Simulation summary

1. orthorhombic InGaAl2Sb4 in P222, No. 16: r2SCAN lattice constant a 3.193 Å, lattice constant b 7.801 Å, lattice constant c 7.889 Å
2. LiAg$_3$ in I4/mmm, No. 139: PBEsol lattice constant a 3.987 Å, lattice constant c 8.040 Å
3. ordered Mg$_{0.4}$Zn$_{0.6}$O in Cm, No. 8, point defect Au$_{Mg}$ (site 2 of 2), 25% Au: r2SCAN lattice constant a 10.73 Å, lattice constant b 3.232 Å, lattice constant c 8.034 Å, mean distance from the doped site to its 4 nearest neighbours 2.275 Å, change in volume per atom 3.171 %
4. zinc-blende GaP, point defect Si$_{Ga}$, 25% Si: PBEsol lattice constant a 5.402 Å, mean distance from the doped site to its 4 nearest neighbours 2.291 Å, change in volume per atom -2.028 %
5. Y$_2$TaNbO$_8$ in C2, No. 5: PBE lattice constant a 7.069 Å, lattice constant b 11.08 Å, lattice constant c 5.105 Å
6. TaS2 in R-3m: PBE+D3(BJ) lattice constant a 3.328 Å, lattice constant c 35.20 Å, density 7.233 g/cm³, mean distance to the nearest neighbour 2.466 Å, mean spacing of the layers 5.866 Å [experiment: a = 3.335, c = 35.85 Å (6R); TaS2 (hexagonal): density 6.86 g/cm³ (298 K)]
7. Co4Cu3 in P3m1, Ni substituting for Co (site 8 of 8), 12.5% Ni: PBEsol lattice constant a 2.471 Å, lattice constant c 28.56 Å, mean distance from the doped site to its 12 nearest neighbours 2.473 Å, change in volume per atom 0.048 %
8. CdAs2O6 in P-31m: PBEsol lattice constant a 4.880 Å, lattice constant c 4.889 Å [experiment: a = 4.827, c = 4.866 Å (293 K, diffraction)]